DFT results

We ran HSE06 on the (10-11) facet of Rh3Sn4 (R-3m, rhombohedral) (d_slab = 10.5 Å) and found that its calculated bandgap energy is 0.00 eV. We ran r2SCAN+D3(BJ) on Nb2WSeS5 (Cm) and found that its calculated bandgap energy is 0.00 eV. We ran PBEsol on CdHg3Te4 (I-42m, tetragonal) and found that its calculated bandgap energy is 0.00 eV. When the (001) surface of Ti2Sn (I4/mmm) (4.5 Å film) is calculated with LDA, the calculated bandgap energy is 0.00 eV. When the (100) facet of HfPd2Au6 (C2/m, monoclinic) (d_slab = 11.7 Å) is calculated with r2SCAN, the calculated bandgap energy is 0.00 eV. We ran HISS on Sr4Zn4Bi3AsF4 (I4mm, tetragonal) and found that its calculated bandgap energy is 0.87 eV. When a (11-20) film of YAu2In (about 9 Å thick (on the ordered crystal's own axes)) is calculated with HSE06, the calculated bandgap energy is 0.00 eV. Measurements on bulk GdAlO3 (Pnma) find an optical gap of 7.08 eV (host exciton energy). When the (100) facet of GdAlO3 perovskite (d_slab = 5.3 Å) is calculated with r2SCAN, the calculated bandgap energy is 3.58 eV. When the (110) surface of La2YCu3O6 (C2/m) (3.6 Å film) is calculated with HSE06, the calculated bandgap energy is 3.17 eV. When the (100) facet of PtAg3 (I4/mmm, tetragonal) (d_slab = 8.1 Å) is calculated with LDA, the calculated bandgap energy is 0.00 eV. We ran PBEsol on the (0001) surface of Pd2CuSn4 (R-3m) (9.0 Å film) and found that its calculated bandgap energy is 0.00 eV. We ran HSE06 on the (001) facet of KAsF6 (C2/m, monoclinic) (d_slab = 12.6 Å) and found that its calculated bandgap energy is 8.33 eV. We ran PBEsol on ScTaO4 (Cmmm) and found that its calculated bandgap energy is 2.54 eV. We ran TM on the (001) facet of Mn2Pd3 (I4/mmm, tetragonal) (d_slab = 15.5 Å) (remark: not the ground state) and found that its calculated bandgap energy is 0.00 eV. We ran PBEsol on the (100) facet of Rh4Ni3Ge (I4/mmm, tetragonal) (d_slab = 9.5 Å) and found that its calculated bandgap energy is 0.00 eV. We ran HSE06 on the (010) facet of BaO3 (Aea2, orthorhombic) (d_slab = 7.1 Å) and found that its calculated bandgap energy is 4.32 eV. We ran HSE06 on the (001) facet of Nb4GeSe8 (F-43m, cubic) (d_slab = 15.6 Å) and found that its calculated bandgap energy is 0.00 eV. We ran HSE03 on the (100) facet of Sc5GeSe5 (C2/m, monoclinic) (d_slab = 5.7 Å) and found that its calculated bandgap energy is 0.00 eV. When a sheet of Mo2SSe2Te (C2/m, monoclinic) (thickness of 2 layers) is calculated with r2SCAN+D3(BJ), the calculated bandgap energy is 1.18 eV. We ran r2SCAN on Ca2ScAl2Se6 (C2, monoclinic) and found that its calculated bandgap energy is 0.00 eV. We ran HISS on the (100) facet of Ni3GeSe4 (I-42m, tetragonal) (d_slab = 10.7 Å) and found that its calculated bandgap energy is 0.00 eV. We ran HSE06 on the (010) facet of La3Pd2Sn4 (C2/m, monoclinic) (d_slab = 9.4 Å) and found that its calculated bandgap energy is 0.00 eV. In experiments on SbSeBr (Pnma), the band gap is 1.92 eV (single crystal, photoconductivity spectrum). We ran HSE06+D3 on SbSeBr (P3m1, trigonal) and found that its calculated bandgap energy is 1.44 eV. We ran SOGGA on the (010) facet of PtNiCu6 (C2/m, monoclinic) (d_slab = 7.3 Å) and found that its calculated bandgap energy is 0.00 eV.